First-principles data

DFT-r2SCAN run on CsAuHgO2 (space group Cmme) finished: average electron effective mass = 1.28 m_0
DFT-PBEsol run on K3RbMgP2 (space group R3m) finished: ΔHf = -0.3 eV atom⁻¹
DFT-r2SCAN run on MgZrRuRh (space group P4/nmm) finished: volume per atom = 16 Å^3/atom
DFT-r2SCAN run on β-zirconium monosilicide (space group Cmcm) finished: ΔHf = -1.0 eV atom⁻¹ [experiment: ZrSi (phase not stated): formation enthalpy -35.5 kcal/mol (298 K)]
DFT (LDA) run on MgNiGa (space group I4mm) (remark: doubtful: it includes the strain energy of another functional's geometry) finished: ΔHf = -0.3 eV atom⁻¹
DFT-r2SCAN run on Pt4GeTe5 (space group R-3m), -1.2% biaxial strain in the (11-20) plane finished: c lattice constant = 47.63 Å, calculated density = 11.39 g/cc, avg. NN distance rNN = 2.746 Å, shortest Te–X distance (X in the first shell) = 2.714 Å, distance from tellurium to the furthest atom in its first coordination sphere = 2.908 Å, (11-20) out-of-plane strain = 1.175 %
HSE12s run on KHgCl3 (space group Pm-3m) finished: GH = 10.75 GPa, E_VRH = 29.15 GPa, second-order elastic constant C11 = 55.27 GPa, second-order elastic constant C12 = 23.13 GPa, second-order elastic constant C44 = 8.17 GPa, Voigt-Reuss-Hill Poisson ratio ν_VRH = 0.356
DFT-HSE06 run on BaAu2P4 (space group Fddd), at 6 GPa finished: lattice constant a = 6.473 Å, cell length b = 8.589 Å, c lattice constant = 20.80 Å, calculated density = 7.527 g/cc, avg. NN distance rNN = 2.375 Å, shortest P–X distance (X in the first shell) = 2.179 Å [experiment: BaAu2P4 (Fddd): a = 6.517, b = 8.867, c = 21.844 Å (293 K, diffraction, on the paper's own axes)]
r2SCAN+SOC run on AlB2-type chromium diboride finished: electronic density of states near the Fermi level (within about 0.2 eV) = 0.400 states/eV per atom, largest atomic spin magnetic moment = 2.163 μB, largest orbital moment magnitude on any atom = 0.010 μB [experiment: ordered moment 0.5 μB (hexagonal C32 (AlB2-type), single crystal, for Cr, neutron scattering)]
DFT-PBEsol run on Zr3InN2 (space group P63/mmc), at 16 GPa finished: volume per atom = 14 Å^3/atom
DFT (LDA) run on Ti2AlC MAX phase, +2% uniaxial strain along [0001] finished: electronic density of states near the Fermi level (within about 0.2 eV) = 0.366 states/eV per atom
DFT-r2SCAN run on NaAgSe (space group Cmme) (remark: doubtful: it relaxed to a cell whose proportions differ from the given one's by over 8%) finished: volume per atom = 27 Å^3/atom
HSEsol run on zirconium germanate (space group I41/a) finished: computed bandgap energy = 5.7 eV
DFT-r2SCAN run on Ti5Pt4NiGe5 (space group R3m), at 1.5 GPa finished: reciprocal of the direction-averaged inverse hole effective mass = 0.740 m_0
SevenNet-l3i5+D3(BJ) (machine-learned potential) run on Cs2PdTe2 (space group Immm) finished: lowest zone-center optical phonon frequency (negative if imaginary) = 36.05 1/cm
DFT-r2SCAN run on BaMg2Si2O7 (space group C2/c), +1.5% biaxial strain in the (001) plane finished: distance from magnesium to the furthest atom in its first coordination sphere = 2.237 Å, (001) out-of-plane strain = -1.177 %